We ran PET-OMAD-S (machine-learned potential) on Al₄NP₂Sb in P4̄m2, #115 and found that its C44 is 49.33 GPa, its Poisson's ratio νH in the Hill approximation is 0.323, its HV (empirical estimate) is 5.402 GPa, its polycrystalline longitudinal elastic wave velocity vl is 6.386 km/s, its polycrystalline transverse sound velocity is 3.268 km/s and its θD from elastic constants is 408.9 K. We ran SevenNet-l3i5 (machine-learned potential) on LiGaS₂ in P3m1, #156 and found that its C44 is 4.59 GPa. We ran PBEsol on simple cubic Ge and found that its C44 is 12.25 GPa, its Poisson's ratio νH in the Hill approximation is 0.353, its polycrystalline longitudinal elastic wave velocity vl is 4.247 km/s, its polycrystalline transverse sound velocity is 2.023 km/s and its θD from elastic constants is 253.8 K. Measurements on Ge (Fd-3m) find a longitudinal speed of sound of 5.32 km/s, a transverse speed of sound of 3.18 km/s (298 K, quasi-isotropic) and a Debye temperature of 362 K. Measurements on Ge (diamond cubic, Fd-3m) find a Poisson's ratio of 0.278 (125 to 375 K). When Ga2AlSb3 in P3m1 is calculated with PET-MAD-S 1.6 (machine-learned potential), the C44 is 24.00 GPa. We ran optB88-vdW on B1 HfN and found that its C44 is 109.8 GPa, its Poisson's ratio νH in the Hill approximation is 0.266, its polycrystalline longitudinal elastic wave velocity vl is 5.882 km/s, its polycrystalline transverse sound velocity is 3.320 km/s and its θD from elastic constants is 486.9 K. When it is measured, the C44 is 150 GPa (rock salt), the Poisson's ratio is 0.25 (cubic) and the Debye temperature is 291 K (NaCl type, 298 K, diffraction, X-ray Debye-Waller factors). When SnSF₂ in P4/mmm, #123 is calculated with PET-OMAD-S (machine-learned potential), the C44 is 21.51 GPa, the Poisson's ratio νH in the Hill approximation is 0.260, the polycrystalline longitudinal elastic wave velocity vl is 5.371 km/s, the polycrystalline transverse sound velocity is 3.058 km/s and the θD from elastic constants is 367.4 K. We ran PET-OMat-S (machine-learned potential) on ordered ZnS₀.₆₂₅Se₀.₃₇₅ in P3m1, #156 and found that its C44 is 26.66 GPa. When Sr₂InSbO₆ in P4/mmm, #123 (fixed Ba₂InSbO₆ cell) is calculated with MACE-MPA-0+D3(BJ) (machine-learned potential), the C44 is 24.03 GPa and the Poisson's ratio νH in the Hill approximation is 0.289. When rock-salt InP in Fm-3m is calculated with r2SCAN, the C44 is 33.73 GPa, the Poisson's ratio νH in the Hill approximation is 0.291, the polycrystalline longitudinal elastic wave velocity vl is 4.890 km/s, the polycrystalline transverse sound velocity is 2.655 km/s and the θD from elastic constants is 320.9 K. Experiment gives InP (F-43m) a Poisson's ratio of 0.292 (isotropic average of measured elastic constants), a transverse speed of sound of 3.08 km/s and a Debye temperature of 321 K. Experiment gives InP (zincblende, F-43m) a longitudinal speed of sound of 5.13 km/s (300 K). We ran PBE on Ba₂AlSbO₆ in P4/mmm, #123 (remark: doubtful) and found that its C44 is 115.9 GPa, its Poisson's ratio νH in the Hill approximation is 0.209, its polycrystalline longitudinal elastic wave velocity vl is 6.394 km/s, its polycrystalline transverse sound velocity is 3.877 km/s and its θD from elastic constants is 537.5 K. When Pb₄AlRuTa₂O₁₂ in I4/mmm, #139 is calculated with MACE-MPA-0 (machine-learned potential), the C44 is 68.97 GPa. When Sn3Ge2 in P4/mbm is calculated with PET-OMat-S (machine-learned potential), the C44 is 18.10 GPa, the Poisson's ratio νH in the Hill approximation is 0.391, the polycrystalline longitudinal elastic wave velocity vl is 3.090 km/s, the polycrystalline transverse sound velocity is 1.305 km/s and the θD from elastic constants is 150.9 K. When HfCrSb₂ in P3̄m1, #164 is calculated with SevenNet-l3i5 (machine-learned potential) (remark: not the ground state), the C44 is 64.93 GPa, the Poisson's ratio νH in the Hill approximation is 0.290, the polycrystalline longitudinal elastic wave velocity vl is 3.437 km/s, the polycrystalline transverse sound velocity is 1.868 km/s and the θD from elastic constants is 220.6 K. When CrNbN₂ in P4/mmm, #123 is calculated with MACE-MPA-0 (machine-learned potential), the C44 is 22.83 GPa. When VTiCN in P4/mmm, #123 is calculated with PET-OMAD-S (machine-learned potential), the C44 is 138.7 GPa, the Poisson's ratio νH in the Hill approximation is 0.248, the polycrystalline longitudinal elastic wave velocity vl is 9.292 km/s, the polycrystalline transverse sound velocity is 5.380 km/s and the θD from elastic constants is 851.6 K. We ran LDA on CdO in P4₂/mnm, #136 and found that its C44 is 13.59 GPa and its Poisson's ratio νH in the Hill approximation is 0.440.